Simulation summary

With PBEsol+DMFT, we obtain for SmCo3B2 (No. 191) a largest long-lived d-shell local moment in the paramagnetic state of 0.142 Bohr magnetons, a largest instantaneous d-shell moment m_inst of 1.417 Bohr magnetons and a m*/m_band of 1.327.
With BLYP, we obtain for Cs2SnBr4I2 (No. 139) an electron effective mass m* of 0.41 m0.
Calculations on wurtzite-stannite Ag2HgGeS4 with GGA-PBEsol yield a calculated smallest direct gap of 0.185 eV.
With EAM (force field), we obtain for TiPt2Al (No. 123) (remark: doubtful: it relaxed to a cell whose proportions differ from the given one's by over 8%) a bulk elastic modulus of 180 GPa.
With GGA-PBEsol, we obtain for In5AlP4Sb2 (No. 8) (+1% uniaxial strain parallel to [010]) a strain energy of 0.648 meV per atom and a σ_uniaxial (tensile > 0) of 0.766 GPa.
Calculations on Cs2ThI6 (Fm-3m) with GGA-PBEsol yield a mean electronic dielectric constant ε∞ of 3.955, an isotropically averaged refractive index n(λ → ∞) of 1.989 and an extraordinary minus ordinary refractive index of 0.000.
Calculations on InGaS3 (No. 36) with LDA yield a calculated smallest direct gap of 1.681 eV. In experiments on InGaS3 (P61), the band gap is 2.73 eV (imaging spectroscopic ellipsometry).
With PET-OMAD-S (machine-learned potential), we obtain for RhPd8 (No. 139) (+2.25% (001) biaxial strain) a volume per atom of 15 Å^3/atom.
With GGA-PBEsol, we obtain for Mg3La4Ge (No. 123) (+1% (110) biaxial strain) a density of states within about 0.2 eV of the Fermi energy of 0.965 states/eV per atom, a strain energy of 1.569 meV per atom and a mean in-plane stress σ∥ (positive = tensile) of 0.883 GPa.
Calculations on Fe2Rh3Pt2Ni (No. 25) with GGA-PBEsol yield a magnetization M of 0.7 Bohr magnetons per atom.
Calculations on Ir3Si4 (No. 166) with MACE-MPA-0 (machine-learned potential) yield a volume per atom of 15 Å^3/atom.
With r2SCAN+rVV10, we obtain for C12F8N4S2 (No. 12) a calculated smallest direct gap of 0.627 eV.